{"formula": "PtFe₂", "sg": "Fm3̄m, cubic", "xc": "MACE-MPA-0 (machine-learned potential)", "V/N [A^3/atom]": 16.6}
{"formula": "SrMgZnAl", "sg": "F-43m", "case": "at 1.5 GPa", "xc": "PBEsol", "V/N [A^3/atom]": 22.0}
{"formula": "CaScCu2Pb2", "sg": "P-3m1", "xc": "PBEsol", "V/N [A^3/atom]": 21.5}
{"formula": "Mo₂InGaO₈", "sg": "Imm2, orthorhombic", "xc": "PET-OMat-S (machine-learned potential)", "V/N [A^3/atom]": 11.7}
{"formula": "Hg₄Se₃Te", "sg": "P3m1, trigonal", "xc": "PBEsol", "V/N [A^3/atom]": 30.2}
{"formula": "Mg₂In", "sg": "P6̄2m, hexagonal", "xc": "r2SCAN", "V/N [A^3/atom]": 22.8}
{"formula": "Pb4Hg2Se5Te", "sg": "P-3m1", "xc": "r2SCAN", "V/N [A^3/atom]": 28.2}
{"formula": "SrCaNI", "sg": "R3̄m, rhombohedral", "xc": "SCAN+rVV10", "V/N [A^3/atom]": 24.6}
{"formula": "ZrTaAg", "sg": "P4/nmm, tetragonal", "xc": "r²SCAN+SOC", "V/N [A^3/atom]": 19.2}
{"formula": "Mg2V2O7", "sg": "C2/m", "case": "-1.5% biaxial strain in the (100) plane", "xc": "LDA", "V/N [A^3/atom]": 11.6, "experimental value": "unstrained Mg2V2O7 (P-1): volume = 12.13 Å³/atom (diffraction)"}
{"formula": "MgCdInBi", "sg": "Pmmm, orthorhombic", "case": "-0.8% strain applied along the [001] axis", "xc": "r²SCAN+SOC", "V/N [A^3/atom]": 25.6}
{"formula": "IrNiSn4", "sg": "R-3m", "xc": "r²SCAN+rVV10", "V/N [A^3/atom]": 20.5}
{"formula": "Na2SnGeTe4", "sg": "Fmm2", "xc": "r2SCAN", "V/N [A^3/atom]": 37.2}
{"formula": "HfSe₂", "sg": "R3̄m, rhombohedral", "xc": "r²SCAN+D3(BJ)", "V/N [A^3/atom]": 25.8}
{"formula": "In4Ga3P3As4", "sg": "R3m", "xc": "GAM", "V/N [A^3/atom]": 26.3}
{"formula": "CsNaLa2O4", "sg": "P-6m2", "xc": "MS-PBEl", "V/N [A^3/atom]": 19.2}